Simulation summary

Within DFT-HSE06, Ag1 As1 Se1 in Pnma is found to have a calculated band gap of 0.1 eV.

Al1 Bi2 Cl1 S4 in C2/m was studied in HSE06+D3, where its calculated band gap equals 2.4 eV.

Within DFT-HSE06, F7 O5 V4 in P1 is found to have a calculated band gap of 2.0 eV.

Within DFT-HSE06, B2 O6 Pb1 Ti1 in R-3 is found to have a calculated band gap of 4.1 eV.

B4C in Cm was studied in evGW0, where its calculated band gap equals 4.1 eV. Experimentally, B4C (R-3m) has a band gap of 2.09 eV (boron carbide, exact stoichiometry not stated; later revised value).

CsCl-type iron monosilicide was studied in DFT-r2SCAN, where its calculated band gap equals 0.0 eV. In experiments on FeSi (P213), the band gap is 0.04 eV (approximate value, correlation-induced gap).

Within DFT-r2SCAN, Ge4 Y3 in Cmcm is found to have a calculated band gap of 0.0 eV.

O8 Ta2 V1 Zn2 in C2/c was studied in DFT-HSE06, where its calculated band gap equals 2.1 eV.

Ba1 P2 Rh2 in I4/mmm was studied in DFT-r2SCAN, where its calculated band gap equals 0.0 eV. In experiments on Ba1 P2 Rh2 (I4/mmm), the band gap is 0 eV (a metal, no gap).

MgSnN2 in Pna21 was studied in TASK, where its calculated band gap equals 2.3 eV. Experiment gives MgSnN2 (alloy, Fm-3m) a band gap of 2.3 eV.

Within HSEsol, Mg2ZnO3 in Cmc21 is found to have a calculated band gap of 4.3 eV.

Within DFT-HSE06, Cs3BiSe3 in P213 is found to have a calculated band gap of 2.8 eV.

Within DFT-PBEsol, platinum monoboride in R-3m is found to have a calculated band gap of 0.0 eV.

Within DFT-HSE06, Ba24TaW6ReO48 in Fm-3m (no spin) is found to have a calculated band gap of 3.6 eV.

Cr2 O11 Ta2 in R-3m was studied in DFT-HSE06, where its calculated band gap equals 3.2 eV.

Within revTPSS, Y3Ni19B10 in C2/m is found to have a calculated band gap of 0.0 eV.

DyTiSi in P4/nmm (no spin) was studied in DFT-r2SCAN (remark: 4f levels left out), where its calculated band gap equals 0.0 eV.

Fe1 Mn2 O6 Re1 in P2$_1$/c was studied in DFT-r2SCAN, where its calculated band gap equals 0.0 eV.

Within DD-RSH-CAM with spin-orbit coupling, olivine-type cadmium orthogermanate in Pnma is found to have a calculated band gap of 4.3 eV. In experiments on Cd2GeO4 (Pnma), the band gap is 3.15 eV (powder, photoelectrolysis spectra).

Within r²SCAN+rVV10, Tl3GeTe3 in P-1 is found to have a calculated band gap of 0.8 eV.

Ag1 Cu2 P1 S4 in Pmn2$_1$ was studied in HSE06+D3, where its calculated band gap equals 2.6 eV.

Within DFT-PBEsol, Ti4Cr2Ge5 in Ibam is found to have a calculated band gap of 0.0 eV.

Fe3Ni8 in C2/m was studied in DFT-r2SCAN, where its calculated band gap equals 0.0 eV.

Nb2 O15 Sb4 in P2$_1$ was studied in DFT-r2SCAN, where its calculated band gap equals 2.4 eV.

Ca1 Cd1 Pb1 in P-62m was studied in DFT-r2SCAN, where its calculated band gap equals 0.0 eV.

bismuth tetrathiophosphate in Ibca was studied in DFT-HSE06, where its calculated band gap equals 2.3 eV.

Within DFT-r2SCAN, Be3 K4 O5 in C2/c is found to have a calculated band gap of 3.9 eV.

Within DFT-HSE06, Cu1 K1 Se1 in P6$_3$/mmc is found to have a calculated band gap of 1.4 eV.

Within DFT-HSE06, Cs1 Ga1 P1 in P2$_1$/c is found to have a calculated band gap of 1.2 eV.

cubic sodium tetraselenoantimonate was studied in DFT-HSE06, where its calculated band gap equals 1.9 eV.

Within DFT-HSE06, Ag1 O2 Pt1 in P2/m is found to have a calculated band gap of 1.8 eV.

Mn1 O4 V1 in C2/c was studied in DFT-HSE06, where its calculated band gap equals 2.6 eV.